First-principles data

PET-OMat-S (machine-learned potential) run on tetragonal tungsten trioxide (P4/nmm, No. 129), +2.25% strain applied along the [001] axis (remark: without LO-TO splitting) finished: maximum zone-center phonon frequency (no LO-TO splitting) = 994 cm⁻¹
PBE+D3(BJ) run on GaBNP (P-6m2), -0.5% biaxial strain in the (0001) plane (remark: without LO-TO splitting) finished: maximum zone-center phonon frequency (no LO-TO splitting) = 984 cm⁻¹
DFT-PBE run on CdMnS2 (P3m1) (remark: not the ground state; without LO-TO splitting) finished: maximum zone-center phonon frequency (no LO-TO splitting) = 290 cm⁻¹
MACE-MPA-0 (machine-learned potential) run on Cs2Y2S3O (Pm) (remark: without LO-TO splitting) finished: maximum zone-center phonon frequency (no LO-TO splitting) = 367 cm⁻¹
DFT-PBE run on Al₆N₈SiZn (Pm, No. 6), +0.75% (010) biaxial strain (remark: without LO-TO splitting) finished: maximum zone-center phonon frequency (no LO-TO splitting) = 840 cm⁻¹
SevenNet-0+D3(BJ) (machine-learned potential) run on ordered BeZn₀.₅Cd₁.₅S₃ (P1, No. 1) (remark: without LO-TO splitting) finished: maximum zone-center phonon frequency (no LO-TO splitting) = 527 cm⁻¹
vdW-DF-C09 run on CsCl-type ruthenium monosilicide (remark: without LO-TO splitting) finished: maximum zone-center phonon frequency (no LO-TO splitting) = 235 cm⁻¹
DFT-PBEsol run on ordered YSc₀.₅Al₀.₅N₂ (R3m, No. 160) (remark: without LO-TO splitting) finished: maximum zone-center phonon frequency (no LO-TO splitting) = 637 cm⁻¹
PET-MAD-S 1.6 (machine-learned potential) run on PbGe2Te3 (P-3m1) (remark: without LO-TO splitting) finished: maximum zone-center phonon frequency (no LO-TO splitting) = 154 cm⁻¹
DFT-PBE run on N₃Sc₂Y (Immm, No. 71) (remark: without LO-TO splitting) finished: maximum zone-center phonon frequency (no LO-TO splitting) = 534 cm⁻¹
GFN1-xTB (tight binding) run on delta-titanium nitride, +2% (110) biaxial strain (remark: without LO-TO splitting) finished: maximum zone-center phonon frequency (no LO-TO splitting) = 280 cm⁻¹
PET-OMat-S (machine-learned potential) run on hexagonal La2O2S (P-3m1), +2.4% biaxial strain in the (11-20) plane (remark: without LO-TO splitting) finished: maximum zone-center phonon frequency (no LO-TO splitting) = 380 cm⁻¹
MACE-MPA-0 (machine-learned potential) run on Ni2AuInSb (P3m1) (remark: without LO-TO splitting) finished: maximum zone-center phonon frequency (no LO-TO splitting) = 201 cm⁻¹
DFT-PBE run on Cu₂GaO₄Sc (P3̄m1, No. 164) (remark: without LO-TO splitting) finished: maximum zone-center phonon frequency (no LO-TO splitting) = 713 cm⁻¹
DFT (r2SCAN) run on BrClCo, nanosheet, +1.5% in-plane biaxial strain (remark: without LO-TO splitting) finished: maximum zone-center phonon frequency (no LO-TO splitting) = 239 cm⁻¹
MACE-MPA-0 (machine-learned potential) run on LaRu₃Si₂ (P6/mmm, No. 191), -1.5% strain applied along the [0001] axis (remark: without LO-TO splitting) finished: maximum zone-center phonon frequency (no LO-TO splitting) = 384 cm⁻¹
PET-OMAD-S (machine-learned potential) run on Mg2Pt3O8 (P63mc) (remark: without LO-TO splitting) finished: maximum zone-center phonon frequency (no LO-TO splitting) = 651 cm⁻¹
DFT-PBE run on β-cristobalite SiO2 (I-42d), at 5 GPa (remark: without LO-TO splitting) finished: maximum zone-center phonon frequency (no LO-TO splitting) = 1051 cm⁻¹ [experiment: SiO2 (P42/mnm) at ambient pressure: highest zone-centre phonon 966.2 cm⁻¹ (Raman)]
DFT-PBEsol run on Cl₂CsCu (Cmcm, No. 63) (remark: without LO-TO splitting) finished: maximum zone-center phonon frequency (no LO-TO splitting) = 268 cm⁻¹
DFT-PBEsol run on NaSnN (P63mc) (remark: without LO-TO splitting) finished: maximum zone-center phonon frequency (no LO-TO splitting) = 522 cm⁻¹
DFT-PBE run on titanium orthosilicate (TiSiO₄) (I4̄, No. 82), lattice fixed to that of GeSiO₄ (remark: without LO-TO splitting) finished: maximum zone-center phonon frequency (no LO-TO splitting) = 980 cm⁻¹
MACE-MPA-0 (machine-learned potential) run on Sn7Ge3C2 (P3m1) (remark: without LO-TO splitting) finished: maximum zone-center phonon frequency (no LO-TO splitting) = 896 cm⁻¹
PET-MAD-S 1.6 (machine-learned potential) run on beta-Si3N4 (P63/m) (remark: without LO-TO splitting) finished: maximum zone-center phonon frequency (no LO-TO splitting) = 1044 cm⁻¹ [experiment: highest zone-centre phonon 1045 cm⁻¹ (beta, ceramic, 300 K, micro-Raman)]
DFT (r2SCAN) run on Al₂LuO₆Y (I4̄2m, No. 121), P = 5 GPa (remark: without LO-TO splitting) finished: maximum zone-center phonon frequency (no LO-TO splitting) = 833 cm⁻¹